DFT results

[r2SCAN+U] rutile F2Fe in No. 136: lattice parameter a = 4.704 Å, unit cell dimension c = 3.322 Å [experimental value: a = 4.696, c = 3.308 Å (experiment column)]
[revTPSS] B2 IrZr: lattice parameter a = 3.274 Å [experimental value: a = 3.318 Å (B2)]
[HSEsol] Heusler Mn2VGa in Fm-3m: lattice parameter a = 6.133 Å [experimental value: a = 5.905 Å (polycrystal, X-ray diffraction)]
[RPBE] B4Mg in No. 62: lattice parameter a = 5.515 Å, unit-cell parameter b = 4.422 Å, unit cell dimension c = 7.489 Å [experimental value: a = 5.464, b = 4.428, c = 7.472 Å (diffraction, on the paper's own axes)]
[DFT (PBE)] FeB-type HfSi: lattice parameter a = 6.905 Å, unit-cell parameter b = 3.793 Å, unit cell dimension c = 5.250 Å [experimental value: a = 6.889, b = 3.772, c = 5.223 Å (diffraction, on the paper's own axes)]
[revTPSS] A15 AuZr3 in No. 223: lattice parameter a = 5.469 Å [experimental value: a = 5.486 Å (diffraction)]
[LAK] alpha-As2Te3: lattice parameter a = 15.467 Å, unit-cell parameter b = 4.080 Å, unit cell dimension c = 10.736 Å, lattice angle β = 92.94 ° [experimental value: a = 14.4 Å (300 K, on the paper's own axes)]
[DFT (PBEsol)] B6Ba2H4O13 in No. 4: lattice parameter a = 6.784 Å, unit-cell parameter b = 8.698 Å, unit cell dimension c = 8.435 Å, lattice angle β = 100.87 °
[DFT (PBE)] jeppeite (K2O13Ti6): lattice parameter a = 15.806 Å, unit-cell parameter b = 3.811 Å, unit cell dimension c = 9.228 Å, lattice angle β = 100.22 °
[rVV10] I4SeTl6 in No. 128: lattice parameter a = 9.260 Å, unit cell dimension c = 9.781 Å [experimental value: a = 9.178, c = 9.675 Å (diffraction)]
[HSEsol] wurtz-stannite CdGeLi2S4: lattice parameter a = 7.687 Å, unit-cell parameter b = 6.808 Å, unit cell dimension c = 6.344 Å [experimental value: a = 7.737, b = 6.85, c = 6.369 Å (single crystal, 295 K, single-crystal X-ray diffraction, on the paper's own axes)]
[r2SCAN0] Au: lattice parameter a = 4.114 Å [experimental value: a = 4.08 Å (fcc)]
[rVV10] rock-salt NTb: lattice parameter a = 4.977 Å [experimental value: a = 4.933 Å (NaCl type)]
[r2SCANh] C15 Al2Gd: lattice parameter a = 7.889 Å [experimental value: a = 7.903 Å (MgCu2 type (C15), X-ray diffraction)]
[r2SCANh] filled skutterudite Fe4LaSb12: lattice parameter a = 9.229 Å [experimental value: a = 9.139 Å]
[r2SCAN+D3] t-O2Zr: lattice parameter a = 3.593 Å, unit cell dimension c = 5.202 Å [experimental value: a = 5.11 Å (tetragonal, face-centred fluorite-type cell)]